{"formula": "selenium (Se)", "sg": "P3₁21, #152", "observed": "volume = 26.10 Å³/atom (diffraction)", "xc": "LDA", "volume per atom [Å³ per atom]": 23}
{"formula": "GeZn3O4", "sg": "P4/mmm", "case": "on the lattice of CdZn3O4", "xc": "PBE", "theoretical energy band gap [eV]": 0.0}
{"formula": "Sn4PtTe10", "sg": "P-3m1", "case": "at 4 GPa", "xc": "rev-vdW-DF2", "near-Fermi-level density of states (DOS, window half-width ≈ 0.4 eV) [states/eV per atom]": 0.513}
{"formula": "wurtzite copper(I) hydride", "case": "-2% (101̄0) biaxial strain", "xc": "PBE", "lowest zone-centre optic mode frequency (negative when imaginary) [1/cm]": 95.39}
{"formula": "Ga₃PAs₂", "sg": "Imm2, #44", "xc": "HSE03", "theoretical energy band gap [eV]": 1.3}
{"formula": "AlGa₂ScO₆", "sg": "Cm, #8", "xc": "MACE-MPA-0 (machine-learned potential)", "volume per atom [Å³ per atom]": 11}
{"formula": "GaNiLiCl₆", "sg": "P3̄1c, #163", "xc": "PBEsol", "remark": "not the ground state; doubtful", "direction-averaged hole mass mh (harmonic mean) [m₀]": 2.558}
{"formula": "ordered Ba₀.₅Sr₀.₅HfO₃", "sg": "Imm2, #44", "xc": "r2SCAN", "lattice parameter a [angstrom]": 5.838, "lattice constant b [angstrom]": 8.226, "c [angstrom]": 5.847, "D_calc [g/cm³]": 8.018, "mean nearest-neighbour (NN) spacing [angstrom]": 2.191, "shortest Sr–X distance (X in the first shell) [angstrom]": 2.623}
{"formula": "MnCoGe", "sg": "Pnma", "observed": "ordered moment = 3.54 μB (for Mn, 1.2 K, neutron powder diffraction)", "xc": "PBE", "largest single-site spin moment (m_max) [μ_B]": 3.180}
{"formula": "Mg₂PI", "sg": "R3m, #160", "xc": "SevenNet-l3i5+D3(BJ) (machine-learned potential)", "remark": "without LO-TO splitting", "top zone-centre optical mode [1/cm]": 438}
{"formula": "In3AlN2Sb2", "sg": "Pmm2", "case": "-0.8% uniaxial strain along [010]", "xc": "PBEsol", "maximum distance from Sb to its first-shell neighbors [angstrom]": 3.299, "average transverse strain [%]": 0.304}
{"formula": "2H-silicon carbide", "case": "initially wurtzite", "observed": "SiC (cubic, F-43m): smallest direct gap = 6.0 eV (300 K)", "xc": "HSE06+D3(BJ)", "theoretical minimum direct band gap [eV]": 5.082}
{"formula": "VHf₂N₃", "sg": "P3̄m1, #164", "case": "+1.2% (112̄0) biaxial strain", "xc": "MACE-MPA-0 (machine-learned potential)", "volume per atom [Å³ per atom]": 11}
{"formula": "ordered NiPS₁.₅Se₁.₅", "sg": "R3, #146", "xc": "r²SCAN+rVV10", "D_calc [g/cm³]": 4.268, "mean nearest-neighbour (NN) spacing [angstrom]": 2.183, "lattice parameter a [angstrom]": 5.975, "c [angstrom]": 19.35, "average distance from the Ni site to its 6 nearest neighbors [angstrom]": 2.504}
{"formula": "AlGa₂Sc₃N₆", "sg": "Cm, #8", "case": "at 16 gigapascals", "xc": "r2SCAN", "average electron effective mass [m₀]": 0.69}
{"formula": "GeSi3C3Sn", "sg": "Cm", "case": "+0.5% biaxial strain in the (100) plane", "xc": "PBE", "near-Fermi-level density of states (DOS, window half-width ≈ 0.2 eV) [states/eV per atom]": 0.128, "energy relative to the unstrained structure [meV atom⁻¹]": 0.656, "mean biaxial stress (tension positive) [GPa]": 1.626}
{"formula": "TiSiC₂", "sg": "P3m1, #156", "xc": "MACE-MPA-0 (machine-learned potential)", "elastic constant C44 [GPa]": 51.51, "isotropic Poisson ratio (VRH)": 0.317, "longitudinal sound speed in the polycrystalline material [km s⁻¹]": 8.877, "polycrystalline transverse sound velocity [km s⁻¹]": 4.592, "θD from elastic constants [K]": 669.5}
{"formula": "ordered Sc₀.₅Al₀.₅N", "sg": "P4/mmm, #123", "case": "-0.8% (110) biaxial strain", "xc": "LDA", "theoretical minimum direct band gap [eV]": 0.450}
{"formula": "SnGe7", "sg": "Pmm2", "case": "-1.6% biaxial strain in the (001) plane", "xc": "PBE", "lattice parameter a [angstrom]": 4.079, "lattice constant b [angstrom]": 13.42, "c [angstrom]": 7.248, "D_calc [g/cm³]": 5.250, "mean nearest-neighbour (NN) spacing [angstrom]": 2.496, "shortest Sn–X distance (X in the first shell) [angstrom]": 2.595}
{"formula": "Ge₂As₂Te₅", "sg": "P3̄m1, #164", "case": "+0.8% (0001) biaxial strain", "xc": "LDA", "energy relative to the unstrained structure [meV atom⁻¹]": 0.888, "mean biaxial stress (tension positive) [GPa]": 0.781}
{"formula": "ordered Ge₀.₅Sn₀.₅S₁.₅Se₀.₅", "sg": "P3m1, #156", "xc": "rVV10", "elastic constant C44 [GPa]": 10.28}
{"formula": "Ti₂SrPbO₆", "sg": "P4mm, #99", "xc": "PBEsol", "remark": "doubtful", "average electron effective mass [m₀]": 0.64}
{"formula": "MgSeO4", "sg": "Cmcm", "xc": "PET-OMat-S (machine-learned potential)", "volume per atom [Å³ per atom]": 13}
{"formula": "TiTaSi2", "sg": "Pmm2", "xc": "LDA", "theoretical energy band gap [eV]": 0.0}